Boltzmann equation in r2SCAN gives ZnBeSi2N4 [I-4, #82] a fraction of the phonon thermal conductivity carried by interband tunneling at 300 K (r2SCAN BTE) of 0.23 %, a ratio of maximum to minimum directional lattice thermal conductivity at 300 K from the Boltzmann transport equation with the r2SCAN functional of 1.25, a minimum over directions of the lattice thermal conductivity κ_l at 300 K from r2SCAN Boltzmann transport of 48.90 W/mK, a mean phonon Γ/ω (r2SCAN, 300 K) of 0.4 % and an isotropic average of the lattice thermal conductivity tensor at 300 K (Boltzmann transport, r2SCAN meta-GGA) of 53.00 W/mK.

DFT (PBEsol) gives TiW6Re3 [P4/mmm, #123] (wavelength: 633, thickness: 10) a CIE 1976 colour parameter b* of -2, a CIELAB chroma of 4, a solar absorption efficiency of a flat surface of 35 %, a T_vis (daylight, 10 nm thick film) of 20 %, an energy width of the hyperbolic regime of 0.00 eV and a reflectance contrast between polarisations at 633 nm of 3 points.

hybrid DFT (HSE06) predicts that WOs2Ir [Cmcm, #63] has a calculated band-gap energy of 0.0 eV.

r2SCAN, harmonic predicts that Tb3Ge2ReO12 [C2/c, #15] (element: Ge) has a r2SCAN rms vibrational amplitude of Ge per Cartesian direction at 298 K of 0.061 angstrom.

hybrid DFT (HSE06) predicts that BaZrO3 [I4/mcm] has a calculated direct gap E_g^dir of 4.73 eV, a ρ_calc of 6.23 g/cc and a decomposition energy (negative if stable) of -48 meV atom⁻¹. Experiment gives BaZrO3 (cubic perovskite, Pm-3m) a smallest direct gap of 4.86 eV (UV-visible transmittance). Experiment gives BaZrO3 (cubic, Pm-3m) a density of 6.26 g/cm³ (theoretical (X-ray) density).

isotropic Eliashberg theory in r2SCAN predicts that Nb5As4 [I4/m, #87] has a T_c (iso. Eliashberg, r2SCAN, incl. any SOC correction) of 0.0 K.

DFT (r2SCAN) predicts that W3MoReC5 [Pm] has an elastic shear modulus of 302 GPa and a Young modulus of 726 GPa.

hybrid DFT (HSE06) gives orthorhombic perovskite LaYO3 a calculated direct gap E_g^dir of 6.36 eV, a ρ_calc of 6.04 g/cc and a decomposition energy (negative if stable) of 31 meV atom⁻¹.

DFT (PBEsol) gives Fe3Te [P4/nmm, #129] (remark: the magnetic order is undecided) a largest atomic magnetic moment of 1.61 Bohr magnetons, a magnetization of 0.00 T and a magnitude of the spin polarisation of the Fermi-level density of states of 0.00 %.

r2SCAN, of the electrons alone, at long wavelengths predicts that SrMgCd2O4 [Pmn2_1, #31] has an optical anisotropy Δn of 0.049 and a n of 1.959.

r2SCAN+U with independent particles and G0W0's gap predicts that BiCrO3 [R3c, #161] (gap: G0W0, wavelength: 193, thickness: 500) has a polarization-dependent absorption edge shift of 0.05 eV, a linear absorption coefficient at a wavelength of 193 nm of 149.96 per μm, a theoretical maximum solar cell efficiency for a film 500 nm thick of 4.5 %, an independent-particle electronic dielectric constant of 6.64 and a V-number of 11.8.

G0W0 from HSE06 with spin-orbit coupling gives HgSe [P-3m1] (start: HSE06) an energy margin of the topological classification (G0W0) of 0.22 eV and a signed inversion gap at the G0W0 level (negative when bands are inverted) of 0.22 eV.

DFT (r2SCAN) predicts that L12 Ni3Ge has an elastic shear modulus of 99 GPa and a Young modulus of 257 GPa.

DFT (r2SCAN) predicts that Sr3AgHBrF3 [Pmmn, #59] has a ρ_calc of 4.68 g/cc, a decomposition energy (negative if stable) of 51 meV atom⁻¹ and an atomization energy per atom of 4.27 eV atom⁻¹.

r2SCAN+D4 predicts that SiOS (120) [P2_12_12_1, #19] has a surface energy of 1.1 J/m^2.

r2SCAN, averaged at 300 K, over all directions gives SnGeS2 [Pmn21] a direction-averaged hole mass of 0.39 m_e.